Computed values

r²SCAN+rVV10 gives Y2ZnBi4 in P-4m2 an ε2 at 3 eV excluding the intraband (Drude) term of 18 and an ε2 at 5 eV excluding the intraband (Drude) term of 6.5.
r²SCAN predicts that hexagonal Hf4SiC2P in P-6m2 has a density of states at the Fermi energy of 0.31 per eV per atom.
r²SCAN gives tetragonal CuFeO in P4/nmm a volume scaling exponent of the magnetic moment of 0.11 and a bulk modulus (K) of 174 GPa.
r²SCAN gives orthorhombic Yb2Cu2O5 in Pna21 an average volume per atom of 12.6 A^3/atom. In the lab, it shows a volume of 12.65 Å³/atom (diffraction).
r²SCAN predicts that orthorhombic Sc4Ni3Ir in Pmmm has a Bader partial charge averaged over Sc sites of 1.52 e, a Bader partial charge averaged over Ni sites of -1.37 e and a Bader partial charge averaged over Ir sites of -1.99 e.
r²SCAN gives Ca3La2 in R-3m a modulus of rigidity of 11.3 GPa, an elastic modulus of 28.6 GPa, a Poisson's ratio of 0.26, a calculated density of 3.17 g/cm^3, a bulk modulus (K) of 20.2 GPa and a universal anisotropy of 2.6.
HSE predicts that rhombohedral EuMn(CO3)2 in R-3 has a calculated bandgap of 3.06 eV.
r²SCAN+U predicts that monoclinic Li2Ni2PdO6 in C2/m has a magnetization M of 0.00 μ_B/atom.
r²SCAN predicts that Ta6O in C2/m has a R at λ = 450 nm of 49 %, a R at λ = 550 nm of 55 %, a R at λ = 633 nm of 56 % and a R at λ = 650 nm of 56 %.
r²SCAN+U gives monoclinic Ba3TiMo2O9 in C2 an average Bader volume per Ba atom of 20.8 Å3, an average Bader volume per Ti atom of 7.0 Å3, an average Bader volume per Mo atom of 10.3 Å3 and an average Bader volume per O atom of 12.2 Å3.
HSE gives rhombohedral CdMn3I8 in R-3m a largest magnitude of the magnetisation integrated over one Mn-centred atomic sphere of 4.63 μB.
r²SCAN+rVV10 predicts that K4GeBr6 in P4/mnc has an average Bader volume per K atom of 21.8 Å3, an average Bader volume per Ge atom of 17.8 Å3 and an average Bader volume per Br atom of 40.4 Å3.